First-principles data

- BaSnPCl [R3m], sheet, 4 layers: rev-vdW-DF2 calculated band gap 0.00 eV
- rhombohedral AuAlTe₂ [R3m, no. 160], (112̄0) surface plane, 6.7 Å film: GGA-PBEsol calculated band gap 0.00 eV
- rhombohedral ordered In₀.₅Ga₀.₅N [R3̄m, no. 166]: PBE0 calculated band gap 2.17 eV; vs measured: In0.5Ga0.5N (alloy, wurtzite, P63mc): band gap = 1.75 eV (film, 295 K, optical absorption)
- wurtzite zinc monoxide, (101̄0) surface plane, 8.5 Å film: HSE06@PBE calculated band gap 2.62 eV; vs measured: bulk ZnO (wurtzite, P63mc): band gap = 3.37 eV (bulk)
- SiGe3 [P-4m2]: GGA-PBEsol calculated band gap 0.21 eV
- MgCdZn2O4 [Amm2], (110) surface, 7.7 Å film: HSEsol calculated band gap 1.95 eV
- wurtzite InN [P63mc], (10-10) surface, 6.1 Å film: HSE06 calculated band gap 1.36 eV; vs measured: bulk InN (P63mc): band gap = 0.7 eV (photoluminescence)
- tetragonal Rb₂KAsCl₅F [I4mm, no. 107]: HSE06@PBE calculated band gap 4.49 eV
- monoclinic ordered Sc₀.₅Al₀.₂₅In₀.₂₅N [Cm, no. 8], (010) surface plane, 4.7 Å film: GGA-PBEsol calculated band gap 0.88 eV
- Hf₂ZrSeS₅, two-dimensional crystal: HSE03 calculated band gap 1.59 eV
- 1T-HfSe2 [P-3m1], sheet, 2 layers: GGA-PBE calculated band gap 0.49 eV; vs measured: bulk HfSe2 (CdI2 type, P-3m1): band gap = 1.13 eV (indirect, optical absorption)
- orthorhombic K₃Ag₆NbP₂S₁₂ [I222, no. 23]: GGA-PBEsol calculated band gap 1.06 eV
- tetragonal ordered In₀.₅Al₀.₅Sb [P4̄m2, no. 115]: GW (G₀W₀@PBEsol) calculated band gap 0.79 eV
- triclinic Ga₁₀AlInP₁₀As₂ [P1, no. 1]: HSE06@PBE calculated band gap 1.19 eV
- PbBi, (001)-cut slab, about 13 Å thick, with Ge for the outermost Pb: GGA-PBEsol calculated band gap 0.00 eV
- hexagonal CaGa₂ [P6₃/mmc, no. 194], (112̄0) surface plane, 6.8 Å film: r²SCAN calculated band gap 0.00 eV